Na2CuP4O12 (C2/c) was studied in r2SCAN+U, where its volume equals 13 Å3/atom. When it is measured, the volume is 12.63 Å³/atom (diffraction).
Within r2SCAN+U+rVV10, Rb4MnBr7 (C2/m) is found to have a volume of 36 Å3/atom.
TiCu3Zn9 (C2/m) was studied in r²SCAN, where its volume equals 14 Å3/atom.
La6Sb3As2Te (C2/m) was studied in r2SCAN+rVV10, where its volume equals 33 Å3/atom.
Within r²SCAN, HfPd3 (Pm-3m) is found to have a volume of 16 Å3/atom. Experimentally, HfPd3 (P63/mmc) has a volume of 15.57 Å³/atom (diffraction).
Within r²SCAN, Ti8NiPd3 (P4/mmm) is found to have a volume of 16 Å3/atom.
Within r2SCAN+rVV10, FrAsS3 (Immm) is found to have a volume of 32 Å3/atom.
Within r2SCAN+U, Ca2La8Cr5Ti5O30 (P-1) is found to have a volume of 12 Å3/atom.
Within r²SCAN, VPd9Ga2 (P4/mmm) is found to have a volume of 15 Å3/atom.
CoSbAs (Pmn2_1) was studied in r²SCAN, where its volume equals 18 Å3/atom.
Within r²SCAN, Sc5Mg2Ni2Au (P4/mbm) is found to have a volume of 20 Å3/atom.
Within r²SCAN, SrNp2S5 (P2_1/c) is found to have a volume of 23 Å3/atom.